Simulation summary

## B3 magnesium selenide(110) surface, slab thickness = 10.5 Å
rSCAN results
remark: doubtful: it includes the strain energy of another functional's geometry
γ$_{surf}$: 0.53 J/m^2

## Hf$_{3}$ZnN (Cmcm), neutral hafnium-site vacancy (VHf) (14-fold site), 30-atom supercell, elemental reference states
DFT-LDA results
remark: doubtful: it includes the strain energy of another functional's geometry
formation energy: 3.93 eV

## In3Al2As5 (Imm2), (100) surface, 8.4 Å film
DFT-LDA results
computed minimum direct band gap: 1.094 eV

## KZnBi (P4/nmm), (100) surface, 9.4 Å film
rSCAN results
electron work function: 3.10 eV

## Ir, (001) film, about 10 Å thick, with Co for the outermost Ir
DFT (PBEsol) results
average distance from each atom to its closest neighbor: 2.542 Å
thickness excluding van der Waals radii: 7.085 Å
distance from a substituted site to the nearest host atom in the film: 2.501 Å

## AlInN2 (P4/mmm), (110) surface, 8.8 Å film
HSE06@PBE results
computed bandgap energy: 1.49 eV
expt.: Al0.5In0.5N (alloy, wurtzite, P63mc): optical gap 2.56 eV (film, sputtered on sapphire, degenerate n-type 10^20-10^21 cm-3, Burstein-Moss shifted)

## ordered Mg0.5Cd0.5Cl2, neutral vacant Cd site in a sheet, 24-atom simulation cell
revPBE+D3 results
CBM depth below vacuum: 5.92 eV

## In$_{2}$GaSb$_{3}$(100) surface (I$\bar{4}$m2), slab thickness = 9.0 Å
r²SCAN+D4 results
computed bandgap energy: 0.73 eV

## BaSn5 (P6/mmm), Ge substituting for Sn (4-fold site), 3.33% Ge
DFT (PBE) results
density of states within about 0.4 eV of the Fermi energy: 0.464 states/eV per atom

## SnSi$_{4}$C$_{5}$ (R3m)
DFT (PBE) results
computed largest energy gap near the Fermi level: 0.768 eV
computed ε(lowest unoccupied) − ε(highest occupied): 0.768 eV

## 1T-PtSe2 (P-3m1), sheet, 5 layers
DFT-LDA results
density of states within about 0.2 eV of the Fermi energy: 0.215 states/eV per atom

## wurtz-stannite MgCu$_{2}$SiSe$_{4}$
DFT (PBEsol) results
cell volume per atom: 21.6 Å^3/atom
expt.: volume 21.98 Å³/atom (293 K, diffraction)

## ordered In$_{0.5}$Ga$_{0.5}$AlO$_{3}$ (No. 146)
SevenNet-0 (machine-learned potential) results
enthalpy of formation: -2.29 eV atom⁻¹

## Ga$_{2}$AlP$_{2}$As (P3m1), neutral aluminum interstitial (Al$_\text{i}$), 24-atom supercell, elemental reference states
DFT-LDA results
remark: doubtful: it includes the strain energy of another functional's geometry
formation energy: 3.31 eV

## gamma-copper monobromide(110) surface (F$\bar{4}$3m), slab thickness = 8.1 Å
DFT (PBE) results
remark: doubtful: this method may have relaxed the cell to another structure than the given one
computed minimum direct band gap: 1.603 eV
expt.: bulk CuBr (zincblende, F-43m): band gap 3.07 eV (4 K, two-photon absorption)

## B1 lithium chloride(110) surface, slab thickness = 5.4 Å
DFT (r2SCAN) results
γ$_{surf}$: 0.44 J/m^2